{"formula": "Ru2BaC2", "sg": "#139", "xc": "DFT-PBEsol", "V/N [Å³/atom]": 16}
{"formula": "GaNiLa2", "sg": "#38", "xc": "DFT-HSE06", "remark": "doubtful: it includes the strain energy of another functional's geometry", "formation energy from the elements [eV per atom]": -0.4}
{"formula": "Ni5Mn", "sg": "#187", "xc": "DFT-HSE06", "V/N [Å³/atom]": 12}
{"formula": "Au3Sr2Ge", "sg": "#166", "xc": "DFT-HSE06", "density of electronic states g(E) within roughly 0.2 eV on either side of the Fermi level [states/eV per atom]": 0.354, "shear modulus (VRH average) [GPa]": 22.74, "VRH Young's modulus [GPa]": 61.10, "elastic constant C11 [GPa]": 100.8, "elastic constant C12 [GPa]": 48.22, "elastic constant C13 [GPa]": 48.97}
{"formula": "Pb2Ge3S2Se3", "sg": "R3m", "case": "at 0.5 GPa", "xc": "DFT-HSE06", "calculated band gap [eV]": 0.7}
{"formula": "ZnReO3", "sg": "R-3", "xc": "GW (G₀W₀@r2SCAN)", "calculated minimum direct energy gap [eV]": 1.287}
{"formula": "AlB2N3", "sg": "Cm", "case": "at 2.5 GPa", "xc": "r2SCAN+rVV10", "lattice parameter a [angstrom]": 5.681, "lattice parameter b [angstrom]": 2.623, "c [angstrom]": 6.970, "mass density [g/cm³]": 2.961, "mean NN distance [angstrom]": 1.532, "minimum first-shell distance around B [angstrom]": 1.471}
{"formula": "MnPt", "sg": "#221", "xc": "AM05", "remark": "not the ground state", "V/N [Å³/atom]": 14, "expt.": "MnPt (P4/mmm): volume 13.79 Å³/atom (diffraction)"}
{"formula": "NbInO4", "sg": "#12", "xc": "DFT-PBEsol", "V/N [Å³/atom]": 14, "expt.": "NbInO4 (P2/c): volume 11.96 Å³/atom (diffraction)"}
{"formula": "Rh3Ti5", "sg": "#123", "xc": "DFT-PBEsol", "elastic constant C33 [GPa]": 245.2, "elastic constant C44 [GPa]": 86.19, "Poisson's ratio from the Hill-averaged bulk and shear moduli": 0.337, "polycrystalline longitudinal sound velocity [km s⁻¹]": 5.909, "polycrystalline transverse sound velocity [km s⁻¹]": 2.928, "Debye temperature (elastic) [K]": 398.7}
{"formula": "Pb3HgSeTe3", "sg": "Amm2", "xc": "PET-MAD-S 1.6 (machine-learned potential)", "formation energy from the elements [eV per atom]": -0.4}
{"formula": "Al3N2P", "sg": "P3m1", "case": "+1.5% shear strain between [0001] and [11-20]", "xc": "DFT-PBEsol", "density of electronic states g(E) within roughly 0.4 eV on either side of the Fermi level [states/eV per atom]": 0.069, "strain energy [meV/atom]": 0.534, "τ [GPa]": 0.865}